TiIrAuCu in Pmmm, No. 47 by PET-OMAD-S (machine-learned potential) => G_Hill 80.37 GPa, Young's modulus (Voigt–Reuss–Hill average) 213.2 GPa, Poisson's ratio (Voigt–Reuss–Hill average) 0.327, longitudinal sound speed in the polycrystalline material 4.621 km/s, polycrystalline shear wave velocity 2.345 km/s, Debye temperature from elastic wave velocities 323.0 K
K3Ta2SbO9 in P-3m1, No. 164 by evGW0@PBEsol => calculated band gap Eg 5.01 eV
Si2C3 in I-4m2, at 5 GPa by PET-OMat-S (machine-learned potential) => volume per atom 9.3 Å^3/atom
RhBiSe in P213, No. 198 by r2SCAN+SOC => volume per atom 21.3 Å^3/atom
Sr4Au4BiSb3 in P-43m, No. 215 by r2SCAN => ρ 8.138 g/cm^3, mean NN distance 3.038 angstrom, a-axis length 7.044 angstrom, mean Bi–neighbor distance (4 nearest neighbors) 3.088 angstrom, mean Sb–neighbor distance (4 nearest neighbors) 3.038 angstrom
molybdenum mononitride (MoN) in P63/mmc, No. 194, under 3 GPa by PBEsol => calculated band gap Eg 0.00 eV; vs experiment: MoN (P63mc) at ambient pressure: band gap = 0 eV (a metal, no gap)
Mn2WSi in Ama2, No. 40 by MACE-MPA-0 (machine-learned potential) => heat of formation -0.22 eV per atom
MgZn5S2Se2Te2 in P1, No. 1 by PBEsol => volume per atom 23.6 Å^3/atom